{"formula": "orthorhombic ZrSnO4", "sg": "Pca2_1, orthorhombic", "xc": "Boltzmann equation in r²SCAN", "share of the lattice thermal conductivity that is tunnelling between modes at 300 K by the Boltzmann equation in r2SCAN [%]": 6.09, "ratio of the best direction's lattice thermal conductivity to the worst's at 300 K by the Boltzmann equation in r2SCAN": 1.32, "lattice thermal conductivity in its worst direction at 300 K by the Boltzmann equation in r2SCAN [W/(m K)]": 7.74, "mean width of the phonons, as a share of their frequency, at 300 K by the Boltzmann equation in r2SCAN [%]": 1.33, "mean lattice thermal conductivity in r2SCAN at 300 K [W/(m K)]": 9.3}
{"formula": "orthorhombic Y2InN", "sg": "Cmcm, orthorhombic", "xc": "DFT (r2SCAN)", "energy of formation [eV/atom]": -1.22}
{"formula": "trigonal Li2Ca11Si4S14", "sg": "P-3m1, trigonal", "xc": "r²SCAN+rVV10", "density [g/cm³]": 2.48, "energy above competing phases [meV/atom]": 34, "cohesive energy [eV/atom]": 4.87}
{"formula": "monoclinic ZnAs2", "sg": "P2_1/c, monoclinic", "case": "temperature: 900, bands: hse06, carriers: electrons, doping: 19", "xc": "strained cells' levels (r²SCAN, without spin-orbit coupling)", "electrons' deformation potential [eV]": 2.9}
{"formula": "rhombohedral LiSc3As2TeS", "sg": "R3m, rhombohedral", "xc": "DFT (r2SCAN)", "bulk modulus [GPa]": 62}
{"formula": "Rb5CuAs2", "sg": "P63/mmc", "xc": "r²SCAN+rVV10", "static permittivity": 13.9}
{"formula": "monoclinic CuGaAlF7", "sg": "Cc, monoclinic", "xc": "the Bethe-Salpeter equation (on r²SCAN's bands)", "binding energy of the lowest singlet exciton by the Bethe-Salpeter equation [eV]": 1.908, "height of the lowest singlet exciton above the lowest triplet [meV]": 744.2, "best-polarised oscillator strength of the first bright exciton [per nm³]": 1.3, "total oscillator strength of the first bright exciton [per nm³]": 0.43, "separation of the lowest singlet from the first that isn't dark [meV]": 1230, "height of the first bright exciton above the lowest singlet [meV]": 1467}
{"formula": "wurtzite ZnS", "xc": "r²SCAN+rVV10", "volume [Å³/atom]": 19.4, "measured": "volume 19.81 Å³/atom (diffraction)"}
{"formula": "orthorhombic MgSnAsP", "sg": "I2_12_12_1, orthorhombic", "xc": "ensemble Monte Carlo (on r²SCAN's valleys corrected by HSE06)", "fall of the electrons' velocity between the field of its maximum and twice that field [%]": 32, "maximum drift velocity of electrons [10⁷ cm/s]": 1.70, "field at which electrons reach 90% of their maximum velocity [kV/cm]": 12, "electron mobility along the field by Monte Carlo [cm²/(V s)]": 2100, "field at the electrons' peak velocity [kV/cm]": 17, "mean energy of electrons at 100 kV/cm [eV]": 0.465}
{"formula": "tetragonal Sc4SbTe3", "sg": "I4/mmm, tetragonal", "xc": "r²SCAN+rVV10", "net moment [μB/atom]": 0.00}
{"formula": "TiMoSi4", "sg": "F222", "case": "spin-orbit: if heavy", "xc": "phonons alone in r²SCAN, at 300 K", "phonon-limited resistivity at 300 K [μΩ cm]": 25.45, "mean free path of electrons at 300 K in r2SCAN, with any correction for spin-orbit coupling [nm]": 10.0}
{"formula": "cubic ZnMo2O4", "sg": "F-43m, cubic", "case": "no spin", "xc": "r²SCAN+U", "calculated band gap [eV]": 2.00}